First-principles data

Formula & Symmetry & System & Method & Result & measured \\
\hline
BaW₆O₁₈ & P6mm, #183 & - & DFT (PBEsol) & lattice constant a 7.416 Å; lattice constant c 7.622 Å; density 6.991 g/cm³; mean distance to the nearest neighbour 1.943 Å; shortest distance from O to its first shell of neighbours 1.881 Å; longest distance from O to its first shell of neighbours 1.929 Å & - \\
Nb₃P & I-42m, #121 & - & DFT (PBEsol) & lattice constant a 10.19 Å; lattice constant c 4.959 Å; density 7.990 g/cm³; mean distance to the nearest neighbour 2.558 Å; shortest distance from P to its first shell of neighbours 2.541 Å; longest distance from P to its first shell of neighbours 2.582 Å & Nb3P (P42/n): density 7.875 g/cm³ (X-ray) \\
PdNi₃ & Fm-3m, #225 & - & DFT (PBEsol) & lattice constant a 5.718 Å; density 10.04 g/cm³; mean distance to the nearest neighbour 2.476 Å; shortest distance from Ni to its first shell of neighbours 2.476 Å; longest distance from Ni to its first shell of neighbours 2.476 Å & - \\
Sc2In2AlN5 & Imm2 & - & DFT (PBEsol) & lattice constant a 3.150 Å; lattice constant b 4.535 Å; lattice constant c 15.75 Å; density 6.148 g/cm³; mean distance to the nearest neighbour 2.183 Å & - \\
MgNiZn & Imma, #74 & -1.5% uniaxial strain along [100] & DFT (PBEsol) & lattice constant a 4.839 Å; lattice constant b 5.074 Å; lattice constant c 6.814 Å; density 5.891 g/cm³; mean distance to the nearest neighbour 2.557 Å; shortest distance from Zn to its first shell of neighbours 2.419 Å & - \\
ordered InTe₀.₅Se₀.₅ & P3m1, #156 & - & r²SCAN+D3(BJ) & lattice constant a 4.176 Å; lattice constant c 17.29 Å; density 5.546 g/cm³; mean distance to the nearest neighbour 2.741 Å & - \\
Pb₂FeNb₆O₁₈ & R3, #146 & - & PBE+U & lattice constant a 10.76 Å; lattice constant c 11.93 Å & - \\
Cs3ZnCl5 & I4/mcm & -1.5% uniaxial strain along [110] & DFT (PBEsol) & lattice constant a 9.063 Å; lattice constant c 14.45 Å; density 3.589 g/cm³; mean distance to the nearest neighbour 2.777 Å; shortest distance from Zn to its first shell of neighbours 2.254 Å; longest distance from Zn to its first shell of neighbours 2.256 Å & unstrained Cs3ZnCl5 (I4/mcm): a = 9.242, c = 14.493 Å (292 K, diffraction) \\
CsAgCrF₆ & Imma, #74 & - & PBE+U & lattice constant a 7.677 Å; lattice constant b 7.757 Å; lattice constant c 10.73 Å & - \\
Li₂FeO₃ & C2/m, #12 & +2% biaxial strain in the (001) plane & DFT (PBEsol) & lattice constant a 4.960 Å; lattice constant b 8.584 Å; lattice constant c 4.924 Å; density 3.971 g/cm³; mean distance to the nearest neighbour 1.932 Å; shortest distance from Li to its first shell of neighbours 1.985 Å & - \\
Zr₂CrSi₆ & C222, #21 & -2.4% biaxial strain in the (100) plane & DFT (PBE) & lattice constant a 4.860 Å; lattice constant b 8.330 Å; lattice constant c 6.502 Å; density 5.084 g/cm³; mean distance to the nearest neighbour 2.510 Å; shortest distance from Zr to its first shell of neighbours 2.602 Å & - \\
ZnGeN₂ & P-6m2, #187 & - & r²SCAN+rVV10 & lattice constant a 3.225 Å; lattice constant c 5.621 Å; density 5.444 g/cm³; mean distance to the nearest neighbour 1.862 Å & - \\